Simulation summary

Br4Cs4FrH (I4/m), +1.5% [100] uniaxial strain by DD-r2SCANH+SOC -> calculated energy band gap 5.51 eV
CoCu5 (Cmmm) by LDA -> calculated energy band gap 0.00 eV
cubic BaF2 (Fm-3m), relaxed from the fluorite structure by HSE06 -> calculated energy band gap 8.74 eV; vs experimental value: band gap 10.6 eV (probably a direct gap, at 298 K, by two-photon absorption)
Pt2CuAl (P4/mmm) by optB88-vdW -> calculated energy band gap 0.00 eV